DFT results

| formula | symmetry | case | method | remark | result | observed |
|---|---|---|---|---|---|---|
| ordered InSe0.5S0.5 | - | two-dimensional (2D) nanosheet, 2L, parallel, top-layer S over bottom-layer In | r²SCAN+D3(BJ) | - | cell parameter a 3.942 Å; mean nearest-neighbour distance 2.583 Å; thickness between the outermost atoms 13.55 Å; centre-to-centre interlayer spacing 8.317 Å | - |
| Mg2C | Fm-3m | - | DFT-PBEsol | - | cell parameter a 5.424 Å; volumetric mass density 2.523 g/cc; mean nearest-neighbour distance 2.349 Å; avg. distance from Mg to its 4 NNs 2.349 Å | density = 2.503 g/cm³ (cubic) |
| HfBiTe | - | two-dimensional (2D) nanosheet | r²SCAN+D3(BJ) | - | cell parameter a 3.755 Å; mean nearest-neighbour distance 2.907 Å; thickness between the outermost atoms 3.994 Å | - |
| GeP (germanium phosphide) | - | two-dimensional (2D) nanosheet, 2L, parallel, top-layer P over bottom-layer Ge | HSE06+D3 | - | cell parameter a 3.616 Å; mean nearest-neighbour distance 2.333 Å; thickness between the outermost atoms 12.39 Å; centre-to-centre interlayer spacing 7.864 Å | - |
| ordered Ta2In0.5Ga0.5 | C2/m | - | DFT-r2SCAN | - | cell parameter a 9.663 Å; unit-cell edge length b 3.415 Å; c 7.046 Å; volumetric mass density 13.92 g/cc; mean nearest-neighbour distance 2.831 Å; β (conventional cell) 111.3 ° | - |
| MgLaCu2 | P63/mmc | - | DFT-PBEsol | - | cell parameter a 4.571 Å; c 8.825 Å; volumetric mass density 6.038 g/cc; mean nearest-neighbour distance 2.762 Å; avg. distance from La to its 14 NNs 3.194 Å | a = 4.67, c = 8.873 Å (ZrPt2Al type) |
| CdTi2C | R-3m | - | DFT-r2SCAN | - | cell parameter a 3.092 Å; c 21.62 Å; volumetric mass density 6.127 g/cc; mean nearest-neighbour distance 2.347 Å; avg. distance from C to its 6 NNs 2.112 Å | - |
| YInAl2 | P4/mmm | - | DFT-PBEsol | - | cell parameter a 4.367 Å; c 4.282 Å; volumetric mass density 5.240 g/cc; mean nearest-neighbour distance 3.058 Å; avg. distance from Y to its 12 NNs 3.068 Å | - |
| Li2MnBr4 | Cmmm | - | DFT-PBEsol | - | cell parameter a 7.691 Å; unit-cell edge length b 10.87 Å; c 3.813 Å; volumetric mass density 4.045 g/cc; mean nearest-neighbour distance 2.669 Å; avg. distance from Br to its 4 NNs 2.691 Å | a = 7.778, b = 11.066, c = 3.882 Å (neutron powder diffraction, on the paper's own axes) |
| hexagonal Ti3Sn | - | - | DFT-r2SCAN | - | cell parameter a 5.891 Å; c 4.752 Å; volumetric mass density 6.099 g/cc; mean nearest-neighbour distance 2.916 Å; avg. distance from Ti to its 12 NNs 2.932 Å | a = 5.921, c = 4.762 Å (D0_19), density = 6 g/cm³ |
| L10 VPt | - | - | DFT-r2SCAN | - | cell parameter a 2.687 Å; c 3.889 Å; volumetric mass density 14.55 g/cc; mean nearest-neighbour distance 2.687 Å; avg. distance from Pt to its 12 NNs 2.708 Å | a = 2.694, c = 3.88 Å (diffraction) |
| Sr3Zn | P4/mmm | - | DFT-r2SCAN | - | cell parameter a 4.001 Å; c 10.45 Å; volumetric mass density 3.256 g/cc; mean nearest-neighbour distance 3.538 Å; avg. distance from Sr to its 12 NNs 4.004 Å | - |
| Ti5V | P-62m | - | DFT-r2SCAN | doubtful: a missing or small moment may come from starting with too little spin, or none | cell parameter a 5.017 Å; c 4.591 Å; volumetric mass density 4.818 g/cc; mean nearest-neighbour distance 2.805 Å; avg. distance from V to its 12 NNs 2.847 Å | - |
| ordered TaVGe0.5Si0.5 | P4mm | - | DFT-r2SCAN | - | cell parameter a 3.562 Å; c 7.029 Å; volumetric mass density 10.51 g/cc; mean nearest-neighbour distance 2.557 Å; avg. distance from Ta to its 5 NNs 2.635 Å | - |
| L12 titanium trialuminide | Pm-3m | - | DFT-r2SCAN | - | cell parameter a 3.956 Å; volumetric mass density 3.456 g/cc; mean nearest-neighbour distance 2.797 Å; avg. distance from Al to its 12 NNs 2.797 Å | a = 4.001 Å (metastable L1_2, AuCu3 type, made by mechanical alloying); TiAl3 (I4/mmm): density = 3.4 g/cm³ |
| Ag2SiSSe2 | Cmc21 | - | DFT-HSE06 | - | cell parameter a 12.28 Å; unit-cell edge length b 7.228 Å; c 6.397 Å; volumetric mass density 5.073 g/cc; mean nearest-neighbour distance 2.343 Å; avg. distance from S to its 4 NNs 2.420 Å | - |
| NbNiGe | Pnma | - | DFT-r2SCAN | - | cell parameter a 6.295 Å; unit-cell edge length b 3.755 Å; c 7.168 Å; volumetric mass density 8.792 g/cc; mean nearest-neighbour distance 2.447 Å; avg. distance from Ni to its 4 NNs 2.359 Å | - |
| SiS2 (silicon disulfide) | - | two-dimensional (2D) nanosheet, untwisted bilayer, S over a subsurface S site of the other layer | HSE06+D3 | - | cell parameter a 3.258 Å; mean nearest-neighbour distance 2.289 Å; thickness between the outermost atoms 8.622 Å; centre-to-centre interlayer spacing 6.014 Å | - |
| PbSnSSe | Cm | - | r²SCAN+rVV10 | - | cell parameter a 14.52 Å; unit-cell edge length b 4.155 Å; c 8.781 Å; volumetric mass density 6.786 g/cc; mean nearest-neighbour distance 2.700 Å; β (conventional cell) 126.2 ° | - |
| Ti3S | Cmcm | - | DFT-r2SCAN | - | cell parameter a 3.342 Å; unit-cell edge length b 9.343 Å; c 7.687 Å; volumetric mass density 4.861 g/cc; mean nearest-neighbour distance 2.491 Å; avg. distance from S to its 9 NNs 2.536 Å | - |
| ordered TiTaGe0.5Si0.5 | P4mm | - | DFT-r2SCAN | - | cell parameter a 3.616 Å; c 7.277 Å; volumetric mass density 9.745 g/cc; mean nearest-neighbour distance 2.613 Å; avg. distance from Ta to its 5 NNs 2.669 Å | - |
| HfZr2Rh3 | Immm | - | DFT-r2SCAN | - | cell parameter a 3.252 Å; unit-cell edge length b 4.372 Å; c 15.06 Å; volumetric mass density 10.39 g/cc; mean nearest-neighbour distance 2.718 Å; avg. distance from Rh to its 11 NNs 2.914 Å | - |
| TiNiGeSi | Pm | - | DFT-PBEsol | - | cell parameter a 5.941 Å; unit-cell edge length b 2.886 Å; c 6.499 Å; volumetric mass density 6.179 g/cc; mean nearest-neighbour distance 2.412 Å; β (conventional cell) 91.47 ° | - |
| WNbS4 | P-6m2 | - | r²SCAN+D3(BJ) | - | cell parameter a 3.247 Å; c 12.24 Å; volumetric mass density 6.019 g/cc; mean nearest-neighbour distance 2.436 Å; avg. distance from S to its 3 NNs 2.436 Å | - |
| ordered Hg0.5Cd0.5S0.5Te0.5 | R3m | - | DFT-r2SCAN | - | cell parameter a 4.423 Å; c 21.63 Å; volumetric mass density 6.426 g/cc; mean nearest-neighbour distance 2.626 Å; avg. distance from Hg to its 4 NNs 2.701 Å | - |
| Ti2ZnN | R-3m | - | DFT-r2SCAN | - | cell parameter a 2.999 Å; c 19.98 Å; volumetric mass density 5.608 g/cc; mean nearest-neighbour distance 2.253 Å; avg. distance from Ti to its 3 NNs 2.075 Å | - |
| HfTiGe | P4/nmm | - | DFT-r2SCAN | - | cell parameter a 3.793 Å; c 7.343 Å; volumetric mass density 9.397 g/cc; mean nearest-neighbour distance 2.720 Å; avg. distance from Hf to its 5 NNs 2.775 Å | - |
| Ca4Zn2Al | R-3m | - | DFT-r2SCAN | - | cell parameter a 5.164 Å; c 25.36 Å; volumetric mass density 2.705 g/cc; mean nearest-neighbour distance 3.143 Å; avg. distance from Ca to its 7 NNs 3.240 Å | - |
| OsCoSn4 | I422 | - | DFT-PBEsol | - | cell parameter a 6.381 Å; c 5.494 Å; volumetric mass density 10.75 g/cc; mean nearest-neighbour distance 2.755 Å; avg. distance from Co to its 10 NNs 2.756 Å | - |
| MnIr2Co | P4/mmm | - | DFT-PBEsol | - | cell parameter a 3.730 Å; c 3.577 Å; volumetric mass density 16.63 g/cc; mean nearest-neighbour distance 2.584 Å; avg. distance from Mn to its 12 NNs 2.602 Å | - |
| HfSSe | - | two-dimensional (2D) nanosheet, 2L, parallel, top-layer Se over bottom-layer Hf | r²SCAN+D3(BJ) | - | cell parameter a 3.686 Å; mean nearest-neighbour distance 2.579 Å; thickness between the outermost atoms 9.176 Å; centre-to-centre interlayer spacing 6.193 Å | - |
| PtSeS | P3m1 | - | r²SCAN+D3(BJ) | - | cell parameter a 3.642 Å; c 5.131 Å; volumetric mass density 8.626 g/cc; mean nearest-neighbour distance 2.441 Å; avg. distance from Se to its 3 NNs 2.484 Å | - |